First-principles data

Task: estimate the PBE+D3(BJ) result for a sheet of BiSbTe3 (space group R3m) (3 layers) (remark: doubtful).
Answer: E_vac − E_CBM 4.3 eV

Task: estimate the PBE+D3 result for the (100) surface of CsPbBr3 (space group I4/mcm) (12.2 Å film).
Answer: E_vac − E_CBM 3.5 eV

Q: What does PBE give for a sheet of Mg4CaZnCl12?
A: The E_vac − E_CBM is 3.2 eV.

Task: estimate the HSE06 result for the trigonal ordered Sc₀.₅Al₀.₅N (112̄0) surface (space group No. 156) (slab thickness = 10.0 Å).
Answer: E_vac − E_CBM 1.8 eV

Task: estimate the LDA result for the antifluorite dipotassium selenide (111) surface (slab thickness = 4.3 Å).
Answer: E_vac − E_CBM 1.6 eV

Q: What does HSE06@PBE give for the trigonal ordered AlP₀.₅As₀.₅ (112̄0) surface (space group No. 156) (slab thickness = 3.9 Å)?
A: The E_vac − E_CBM is 3.4 eV.

Q: What does PBE+D3(BJ) give for the (001) surface of LaLuO3 (space group Pnma) (5.8 Å film)?
A: The E_vac − E_CBM is 1.8 eV.

Q: What does PBE+D3(BJ) give for a sheet of WS2 (space group P63/mmc) (2 layers)?
A: The E_vac − E_CBM is 3.9 eV.
Measurements on WS2 (R3m) find an electron affinity of 3.62 eV (film, 1 layer, inverse photoemission with UPS).

Q: What does PBE+D3 give for a film, in (101̄0) orientation, of indium(III) antimonide (thickness ≈ 12 Å)?
A: The E_vac − E_CBM is 3.9 eV.

Q: What does PBE+D3(BJ) give for the tetragonal ordered Cs₀.₅K₀.₅HF₂ (100) surface (space group No. 97) (slab thickness = 8.9 Å) (remark: doubtful: the cells may differ in a second way, such as a distortion that only some of them made, so their differences needn't come from the stated change)?
A: The E_vac − E_CBM is 1.1 eV.

Task: estimate the HSE06@PBE result for the wurtzite gallium(III) arsenide (101̄0) surface (slab thickness = 6.9 Å).
Answer: E_vac − E_CBM 3.6 eV
As measured, GaAs (cubic, F-43m) has an electron affinity of 4.07 eV.

Task: estimate the revPBE result for the 2H-gallium(III) phosphide (101̄0) surface (slab thickness = 13.4 Å).
Answer: E_vac − E_CBM 3.8 eV
In the lab, GaP (F-43m) shows an electron affinity of 4 eV (300 K).

Task: estimate the LAK result for the rock-salt yttrium mononitride (001) surface (slab thickness = 9.7 Å).
Answer: E_vac − E_CBM 2.5 eV

Task: estimate the PBEsol result for the orthorhombic PbGeSSe (100) surface (space group No. 31) (slab thickness = 6.0 Å) (remark: doubtful: the cell's symmetry or starting geometry may have kept it from a lower structure).
Answer: E_vac − E_CBM 4.1 eV

Task: estimate the PBEsol result for the rhombohedral CdPbTe₂ (112̄0) surface (space group No. 166) (slab thickness = 4.4 Å).
Answer: E_vac − E_CBM 3.9 eV

Q: What does HSE06 give for the trigonal Al₂GaSb₃ (112̄0) surface (space group No. 156) (slab thickness = 4.4 Å)?
A: The E_vac − E_CBM is 3.5 eV.

Q: What does LDA give for the corundum-type indium sesquioxide (0001) surface (slab thickness = 4.9 Å)?
A: The E_vac − E_CBM is 5.0 eV.
Experiment gives In2O3 (Ia-3) an electron affinity of 4.5 eV.

Q: What does PBE give for the (100) surface of In2GaN3 (space group Cmc21) (10.4 Å film)?
A: The E_vac − E_CBM is 4.7 eV.

Task: estimate the PBEsol result for the rhombohedral NiPtTi₂Ge₂ (112̄0) surface (space group No. 160) (slab thickness = 8.1 Å).
Answer: E_vac − E_CBM 4.2 eV

Q: What does PBE0@PBE give for the cubic boron monoarsenide (110) surface (space group No. 216) (slab thickness = 6.8 Å)?
A: The E_vac − E_CBM is 4.1 eV.

Task: estimate the LDA result for the trigonal AlGaInP₃ (112̄0) surface (space group No. 156) (slab thickness = 5.9 Å).
Answer: E_vac − E_CBM 5.2 eV

Task: estimate the r2SCAN result for the (11-20) surface of Ga2AlSb3 (space group P3m1) (8.6 Å film).
Answer: E_vac − E_CBM 4.0 eV

Task: estimate the PBE0@PBE result for the orthorhombic SrLiSb (010) surface (space group No. 62) (slab thickness = 9.5 Å).
Answer: E_vac − E_CBM 1.5 eV

Q: What does HSE06@PBE give for a free-standing 2D crystal of BiSbSe₂Te?
A: The E_vac − E_CBM is 4.4 eV.